Computed values

Compound	Space group	Case	Functional	Result	experiment
Dy2V12AlSn11	P-6m2	-	PBE	lattice parameter a 5.488 angstrom; unit-cell parameter c 18.48 angstrom	-
ordered Hf$_{0.25}$Ti$_{0.75}$O$_{2}$	P2	-	PBEsol	lattice parameter a 4.635 angstrom; length of lattice vector b 5.547 angstrom; unit-cell parameter c 4.959 angstrom; crystal density 5.862 g/cc; mean nearest-neighbor separation 1.893 angstrom; interaxial angle β in the conventional cell 90.91 °	-
NbO$_{5}$Ta	Pmn2$_{1}$	+0.8% biaxial strain parallel to (001)	PBE	lattice parameter a 3.891 angstrom; length of lattice vector b 3.982 angstrom; unit-cell parameter c 12.97 angstrom; crystal density 5.846 g/cc; mean nearest-neighbor separation 1.884 angstrom; shortest Ta–neighbor distance in the first coordination shell 1.846 angstrom	-
monoclinic NbTe2	C2/m	+0.8% biaxial strain in the (001) plane	r²SCAN+D3(BJ)	lattice parameter a 14.78 angstrom; length of lattice vector b 3.696 angstrom; unit-cell parameter c 9.373 angstrom; crystal density 7.231 g/cc; mean nearest-neighbor separation 2.744 angstrom; shortest Te–neighbor distance in the first coordination shell 2.669 angstrom	NbTe2 (distorted 1T (1T') monoclinic, C2/m): a = 19.39, b = 3.642, c = 9.375 Å (300 K, X-ray diffraction, on the paper's own axes); unstrained NbTe2 (C2/m): density 7.62 g/cm³
K2Cr6O13	C2/m	-	PBE+U	lattice parameter a 15.34 angstrom; length of lattice vector b 3.896 angstrom; unit-cell parameter c 8.949 angstrom; interaxial angle β in the conventional cell 99.70 °	-
NiAs-type NbS	-	+1% biaxial strain parallel to (0001)	r2SCAN	lattice parameter a 3.328 angstrom; unit-cell parameter c 6.575 angstrom; crystal density 6.582 g/cc; mean nearest-neighbor separation 2.528 angstrom; shortest Nb–neighbor distance in the first coordination shell 2.528 angstrom; maximum distance from Nb to its first-shell neighbors 2.528 angstrom	unstrained NbS (NiAs type, P63/mmc): a = 3.32, c = 6.46 Å
Al$_{2}$LaO$_{6}$Sc	P4/mmm	P = 10 GPa	PBE	lattice parameter a 3.676 angstrom; unit-cell parameter c 7.336 angstrom; crystal density 5.591 g/cc; mean nearest-neighbor separation 1.971 angstrom; shortest Sc–neighbor distance in the first coordination shell 2.538 angstrom; maximum distance from Sc to its first-shell neighbors 2.599 angstrom	-
HfO$_{2}$	P4$_{2}$/nmc	+1.5% biaxial strain parallel to (001)	PBE	lattice parameter a 3.642 angstrom; unit-cell parameter c 5.200 angstrom; crystal density 10.13 g/cc; mean nearest-neighbor separation 2.078 angstrom; shortest O–neighbor distance in the first coordination shell 2.078 angstrom; maximum distance from O to its first-shell neighbors 2.078 angstrom	unstrained HfO2 (phase not stated): density 10.1 g/cm³
TaNbC2	P-6	-	PBEsol	lattice parameter a 5.248 angstrom; unit-cell parameter c 6.003 angstrom; crystal density 10.37 g/cc; mean nearest-neighbor separation 2.152 angstrom; shortest Ta–neighbor distance in the first coordination shell 2.134 angstrom; maximum distance from Ta to its first-shell neighbors 2.176 angstrom	-
ordered W$_{0.75}$Mo$_{0.25}$Te$_{2}$	Pm	-	PBE+D3(BJ)	lattice parameter a 6.280 angstrom; length of lattice vector b 3.487 angstrom; unit-cell parameter c 13.48 angstrom; crystal density 9.385 g/cc; mean nearest-neighbor separation 2.743 angstrom; interaxial angle β in the conventional cell 90.26 °	-
OSn	Pmn2$_{1}$	-	PBE+D3(BJ)	lattice parameter a 3.351 angstrom; crystal density 6.034 g/cc; mean nearest-neighbor separation 2.153 angstrom; shortest O–neighbor distance in the first coordination shell 2.153 angstrom	OSn (tetragonal, P4/nmm): density 6.446 g/cm³
Mn$_{3}$O$_{8}$V$_{3}$	R-3m	-	PBE+U	lattice parameter a 6.127 angstrom; unit-cell parameter c 15.19 angstrom	-
O$_{4}$ScTa	I-4m2	-	r2SCAN	lattice parameter a 3.933 angstrom; unit-cell parameter c 10.28 angstrom; crystal density 6.057 g/cc; mean nearest-neighbor separation 1.994 angstrom; shortest Ta–neighbor distance in the first coordination shell 1.974 angstrom; maximum distance from Ta to its first-shell neighbors 1.993 angstrom	-
B$_{6}$La	Pm-3m	-	r2SCAN	lattice parameter a 4.152 angstrom; crystal density 4.727 g/cc; mean nearest-neighbor separation 1.859 angstrom	a = 4.157 Å (cubic hexaboride, 300 K, powder XRD), density 4.72 g/cm³ (cubic, CsCl type)
AlMg	R-3m	-	PBEsol	lattice parameter a 3.035 angstrom; unit-cell parameter c 14.40 angstrom; crystal density 2.224 g/cc; mean nearest-neighbor separation 2.972 angstrom; shortest Mg–neighbor distance in the first coordination shell 2.972 angstrom; maximum distance from Mg to its first-shell neighbors 3.035 angstrom	-
ordered Hf$_{0.75}$Zr$_{0.25}$O$_{2}$	P-4m2	-	r2SCAN	lattice parameter a 3.571 angstrom; unit-cell parameter c 10.38 angstrom; crystal density 9.471 g/cc; mean nearest-neighbor separation 2.058 angstrom	-